Zr4Ni8AlGaSb2 (#12) / r²SCAN / atomic volume: 15.1 A^3/atom
Ca2Rh (#140) / PET-MAD-S 1.6 (machine-learned potential) / atomic volume: 25.7 A^3/atom
Pt2AuCuPd4 (#139) / r²SCAN / atomic volume: 15.0 A^3/atom
RuPt4Al2 (#107) / MACE-MPA-0 (machine-learned potential) / atomic volume: 15.1 A^3/atom
AlIn3Ga2Te6 (#8) / LDA / atomic volume: 26.5 A^3/atom
anti-NiAs-type NbN / PET-OMat-S (machine-learned potential) / atomic volume: 10.9 A^3/atom [experiment: volume 10.55 Å³/atom (diffraction)]
Hf2Ni2GaSb (#122) / PBEsol / atomic volume: 17.3 A^3/atom
CaPdAgSi2 (I-4m2) / r2SCAN+D3(BJ) / atomic volume: 17.8 A^3/atom